{"formula": "NH4Li2Be2F7", "sg": "Pnma", "xc": "hybrid DFT (HSE06)", "calculated minimum direct band gap [eV]": 9.62, "calculated band gap with SOC [eV]": 9.62}
{"formula": "InSnF5", "sg": "Immm", "xc": "hybrid DFT (HSE06)", "calculated minimum direct band gap [eV]": 4.86, "calculated band gap with SOC [eV]": 3.62, "calculated smallest direct gap including spin–orbit coupling (SOC) [eV]": 4.84}
{"formula": "CoYb2H5", "sg": "I4mm", "xc": "hybrid DFT (HSE06)", "calculated minimum direct band gap [eV]": 1.16}
{"formula": "V3P2O8", "sg": "P21/c", "xc": "hybrid DFT (HSE06)", "calculated minimum direct band gap [eV]": 3.85}
{"formula": "MnCs2ICl6", "sg": "I4/mmm", "xc": "hybrid DFT (HSE06)", "calculated minimum direct band gap [eV]": 1.51, "calculated band gap with SOC [eV]": 1.31}
{"formula": "BaTi2P4O14", "sg": "C2/c", "xc": "hybrid DFT (HSE06)", "calculated minimum direct band gap [eV]": 2.98}
{"formula": "Pd2FeNa3O6", "sg": "P-1", "xc": "hybrid DFT (HSE06)", "calculated minimum direct band gap [eV]": 2.26}
{"formula": "Cr5MgS8", "sg": "I-4m2", "xc": "hybrid DFT (HSE06)", "calculated minimum direct band gap [eV]": 1.72}
{"formula": "spinel Cr2CdSe4", "sg": "Fd-3m", "xc": "hybrid DFT (HSE06)", "calculated minimum direct band gap [eV]": 1.65, "experiment": "optical gap = 1.35 eV (spinel, 190 K, optical absorption edge)"}
{"formula": "C14H11BrN2O4", "sg": "P-1", "xc": "hybrid DFT (HSE06)", "calculated minimum direct band gap [eV]": 2.60, "calculated band gap with SOC [eV]": 2.58}
{"formula": "VCaBaF7", "sg": "P21/c", "xc": "hybrid DFT (HSE06)", "calculated minimum direct band gap [eV]": 3.70}
{"formula": "As2Se3", "sg": "P21/m", "xc": "hybrid DFT (HSE06)", "calculated minimum direct band gap [eV]": 1.04, "calculated band gap with SOC [eV]": 0.96, "experiment": "As2Se3 (amorphous): optical gap = 1.7 eV (optical absorption edge); As2Se3 (phase not stated): smallest direct gap = 2.2 eV (single crystal, optical absorption and photoconduction)"}
{"formula": "CsGaSbH", "sg": "P3m1", "xc": "hybrid DFT (HSE06)", "calculated minimum direct band gap [eV]": 1.35, "calculated band gap with SOC [eV]": 1.14, "calculated smallest direct gap including spin–orbit coupling (SOC) [eV]": 1.14}
{"formula": "Cs3K3CoF8", "sg": "C2/m", "xc": "hybrid DFT (HSE06)", "calculated minimum direct band gap [eV]": 3.94}
{"formula": "CsNaMgO2", "sg": "C2/c", "xc": "hybrid DFT (HSE06)", "calculated minimum direct band gap [eV]": 4.74, "calculated band gap with SOC [eV]": 4.68}
{"formula": "CdAg2SiS4", "sg": "Pmn21", "xc": "GW (G0W0 from r²SCAN)", "calculated minimum direct band gap [eV]": 2.38, "VBM quasiparticle weight Z": 0.77, "quasiparticle weight at the conduction band minimum": 0.81, "calculated band gap with SOC [eV]": 2.37, "calculated smallest direct gap including spin–orbit coupling (SOC) [eV]": 2.37, "experiment": "band gap = 2.56 eV (powder, diffuse reflectance)"}
{"formula": "Cs2KUBr6", "sg": "Fm-3m", "xc": "hybrid DFT (HSE06)", "calculated minimum direct band gap [eV]": 2.70}
{"formula": "RhTlRb2Br6", "sg": "Fm-3m", "xc": "r²SCAN+rVV10", "calculated minimum direct band gap [eV]": 1.52, "calculated band gap with SOC [eV]": 1.33}
{"formula": "Ag2F5", "sg": "P-1", "xc": "hybrid DFT (HSE06)", "calculated minimum direct band gap [eV]": 1.89}
{"formula": "VAg5S4Cl2", "sg": "Amm2", "xc": "hybrid DFT (HSE06)", "calculated minimum direct band gap [eV]": 1.25, "calculated band gap with SOC [eV]": 1.24}
{"formula": "Li3GeF7", "sg": "Cm", "xc": "DFT (r2SCAN)", "calculated minimum direct band gap [eV]": 6.58}
{"formula": "ZnSbBO5", "sg": "C2/c", "xc": "hybrid DFT (HSE06)", "calculated minimum direct band gap [eV]": 4.40, "calculated band gap with SOC [eV]": 4.40, "calculated smallest direct gap including spin–orbit coupling (SOC) [eV]": 4.40}
{"formula": "Bi2DyO4Br", "sg": "P4/mmm", "xc": "GW (G0W0 from r²SCAN)", "remark": "4f levels left out", "calculated minimum direct band gap [eV]": 3.14, "VBM quasiparticle weight Z": 0.78, "quasiparticle weight at the conduction band minimum": 0.83, "calculated band gap with SOC [eV]": 2.56, "calculated smallest direct gap including spin–orbit coupling (SOC) [eV]": 2.98}
{"formula": "CuZnRhO4", "sg": "Imma", "xc": "hybrid DFT (HSE06)", "calculated minimum direct band gap [eV]": 0.05}
{"formula": "FeGeOSe", "sg": "Pca21", "xc": "hybrid DFT (HSE06)", "calculated minimum direct band gap [eV]": 1.92}
{"formula": "K2IrNH3Cl5", "sg": "Pnma", "xc": "hybrid DFT (HSE06)", "calculated minimum direct band gap [eV]": 3.55, "calculated band gap with SOC [eV]": 3.37, "calculated smallest direct gap including spin–orbit coupling (SOC) [eV]": 3.37}
{"formula": "Zn2CuCs3F9", "sg": "C2/m", "xc": "r²SCAN+U", "calculated minimum direct band gap [eV]": 2.76}
{"formula": "Rb4BeO3", "sg": "P-1", "xc": "hybrid DFT (HSE06)", "calculated minimum direct band gap [eV]": 3.14, "calculated band gap with SOC [eV]": 3.14}
{"formula": "CdFeNpO6", "sg": "P42nm", "xc": "r²SCAN+U", "calculated minimum direct band gap [eV]": 1.16, "calculated band gap with SOC [eV]": 0.86}
{"formula": "NpIn3Cl7", "sg": "Cm", "xc": "hybrid DFT (HSE06)", "calculated minimum direct band gap [eV]": 1.61}
{"formula": "Sr3BiRhO6", "sg": "R-3c", "xc": "hybrid DFT (HSE06)", "calculated minimum direct band gap [eV]": 3.12, "calculated band gap with SOC [eV]": 2.63, "calculated smallest direct gap including spin–orbit coupling (SOC) [eV]": 2.63}
{"formula": "IrNd2NaO6", "sg": "P21/c", "xc": "hybrid DFT (HSE06)", "remark": "4f levels left out", "calculated minimum direct band gap [eV]": 1.59}